Within r²SCAN, intermetallic NiCu₂ (Cmcm) is found to have a density of 9.300 g/cm³, a mean distance to the nearest neighbour of 2.470 Å, a lattice constant a of 7.481 Å, a lattice constant b of 4.325 Å, a lattice constant c of 4.101 Å and a mean distance from the Ni site to its 12 nearest neighbours of 2.497 Å.

Within GGA-PBEsol, the manganese copper silicide Mn₂CuSi (P4/mmm) is found to have a density of 7.240 g/cm³, a mean distance to the nearest neighbour of 2.528 Å, a lattice constant a of 3.616 Å, a lattice constant c of 3.534 Å and a mean distance from the Cu site to its 8 nearest neighbours of 2.528 Å.

Within r²SCAN, the yttrium silver selenide YAgSe₂ (P3m1) is found to have a density of 5.584 g/cm³, a mean distance to the nearest neighbour of 2.677 Å, a lattice constant a of 4.195 Å, a lattice constant c of 6.922 Å and a mean distance from the Se site to its first shell of neighbours of 2.801 Å. In the lab, YAgSe2 (orthorhombic, AgErSe2 type, P212121) shows a density of 5.79 g/cm³ (X-ray density).

Within r²SCAN, intermetallic W₂Ti (Cmmm) is found to have a density of 14.52 g/cm³, a mean distance to the nearest neighbour of 2.725 Å, a lattice constant a of 4.476 Å, a lattice constant b of 13.47 Å, a lattice constant c of 3.153 Å and a mean distance from the Ti site to its 8 nearest neighbours of 2.749 Å.

intermetallic MgRh₂Al (Fm3̄m) was studied in r²SCAN, where its density equals 7.751 g/cm³, its mean distance to the nearest neighbour equals 2.615 Å, its lattice constant a equals 6.040 Å and its mean distance from the Al site to its 8 nearest neighbours equals 2.615 Å.

Within r²SCAN, the lanthanum rhodium germanide LaRhGe₃ (I4mm) is found to have a density of 7.690 g/cm³, a mean distance to the nearest neighbour of 2.591 Å, a lattice constant a of 4.440 Å, a lattice constant c of 10.07 Å and a mean distance from the Ge site to its first shell of neighbours of 2.621 Å. As measured, it has a = 4.423 Å (single crystal, 300 K, single-crystal X-ray diffraction).

cotunnite-type magnesium dihydride was studied in r²SCAN, where its density equals 1.804 g/cm³, its mean distance to the nearest neighbour equals 1.978 Å, its lattice constant a equals 5.225 Å, its lattice constant b equals 3.108 Å, its lattice constant c equals 5.967 Å and its mean distance from the Mg site to its 9 nearest neighbours equals 2.117 Å. When MgH2 (tetragonal, P42/mnm) is measured, the density is 1.45 g/cm³ (298 K).

Within HSE, C₂GeN₄ (Pn3̄m) is found to have a density of 1.579 g/cm³, a mean distance to the nearest neighbour of 1.278 Å, a lattice constant a of 6.848 Å and a mean distance from the Ge site to its 4 nearest neighbours of 1.769 Å.

Within HSE, Zr4PdPt3Ge4 (P-43m) is found to have a density of 9.649 g/cm³, a mean distance to the nearest neighbour of 2.656 Å, a lattice constant a of 6.143 Å and a mean distance from the Zr site to its 4 nearest neighbours of 2.660 Å.

AlB₂N₄Sc (Pm) was studied in r²SCAN, where its density equals 3.518 g/cm³, its mean distance to the nearest neighbour equals 1.679 Å, its lattice constant a equals 4.549 Å, its lattice constant b equals 2.921 Å, its lattice constant c equals 5.314 Å and its β of the conventional cell equals 90.49 °.

the rubidium lithium sulfide RbLiS (F4̄3m) was studied in GGA-PBEsol, where its density equals 2.397 g/cm³, its mean distance to the nearest neighbour equals 3.037 Å, its lattice constant a equals 7.013 Å and its mean distance from the Li site to its 4 nearest neighbours equals 3.037 Å.

AlCu₂GaS₃Se (P1) was studied in HSE, where its density equals 4.231 g/cm³, its mean distance to the nearest neighbour equals 2.301 Å, its lattice constant a equals 5.415 Å, its lattice constant b equals 5.435 Å, its lattice constant c equals 6.543 Å and its mean distance from Se to its 4 nearest neighbours equals 2.421 Å.